| Compound | Space group | System | measured | Functional | Atomic volume [Å³ per atom] |
|---|---|---|---|---|---|
| InGaAsSb | R3m | -0.75% uniaxial strain along [11-20] | - | PET-MAD-S 1.6 (machine-learned potential) | 28.5 |
| InGa2Al2Sb5 | Imm2 | - | - | PBE+D3(BJ) | 30.5 |
| CaHfCo5Ni5 | Cmm2, orthorhombic | -3.6% uniaxial strain along [010] | - | PET-OMat-S (machine-learned potential) | 13.0 |
| low quartz (SiO<sub>2</sub>) | - | - | volume 12.57 Å³/atom (diffraction) | BKS (force field) | 12.7 |
| ordered Ge<sub>0.5</sub>Si<sub>2.5</sub>N<sub>4</sub> | R-3m | ε<sub>biax</sub> = -0.75% in the (0001) plane | - | PET-OMat-S+D3(BJ) (machine-learned potential) | 8.4 |
| Al2AsSb | R3m | - | - | SevenNet-0 (machine-learned potential) | 26.6 |
| MgZnO2 | R-3m | -0.8% uniaxial strain along [1-100] | - | DFT-PBEsol | 9.5 |
| T-phase BiFeO<sub>3</sub> | - | ε<sub>biax</sub> = +0.8% in the (001) plane | unstrained BiFeO3 (R3c): volume 12.47 Å³/atom (295 K, diffraction) | rev-vdW-DF2 | 13.2 |
| InH<sub>2</sub>F | P4/mmm | - | - | DFT-PBEsol | 15.3 |
| Co<sub>2</sub>CrFe<sub>3</sub>O<sub>8</sub> | R-3m | ε<sub>biax</sub> = +0.75% in the (0001) plane | - | MACE-MPA-0 (machine-learned potential) | 11.3 |
| Rb<sub>4</sub>GaNbF<sub>12</sub> | P-3m1 | - | - | PET-MAD-S 1.6 (machine-learned potential) | 17.1 |
| KSrZrNbO<sub>6</sub> | P4/nmm | ε<sub>biax</sub> = +1.5% in the (001) plane | - | PET-MAD-S 1.6 (machine-learned potential) | 13.9 |
| HfZrTiSiO<sub>8</sub> | I-4m2 | - | - | CHGNet 0.3.0 (machine-learned potential) | 11.8 |
| Al3BAs4 | R3m | - | - | SevenNet-l3i5 (machine-learned potential) | 21.3 |
| ordered GaTe<sub>0.5</sub>Se<sub>0.5</sub> | P4<sub>2</sub>/mcm | - | - | PET-MAD-S 1.6 (machine-learned potential) | 26.6 |
| La<sub>2</sub>ScLuO<sub>6</sub> | Pm | - | - | SevenNet-0 (machine-learned potential) | 14.7 |
| Hf<sub>6</sub>CN<sub>3</sub> | Pm | - | - | DFT-r2SCAN | 14.0 |
| NaSbTe<sub>2</sub> | R-3m | - | - | DFT-PBE | 32.9 |
| γ-TiCu | - | - | volume 14.22 Å³/atom (diffraction) | DFT (LDA) | 13.2 |
| cubic Rb<sub>2</sub>SiF<sub>6</sub> | Fm-3m | -0.5% [001] uniaxial strain | - | DFT-PBEsol | 16.5 |
| YSc2AlN4 | I-4m2 | -1.5% biaxial strain in the (001) plane | - | DFT-PBEsol | 11.2 |
| HfSi2GeO8 | P-1 | at 12 GPa | - | DFT-PBEsol | 8.9 |
| Tl<sub>3</sub>AsSe<sub>3</sub> | R3m | pressure: 1 GPa | Tl3AsSe3 (R3m) at ambient pressure: volume 28.50 Å³/atom (diffraction) | PET-MAD-S 1.6 (machine-learned potential) | 28.9 |
| ordered PbSe<sub>0.5</sub>Te<sub>0.5</sub> | Cm | - | - | DFT-PBEsol | 30.8 |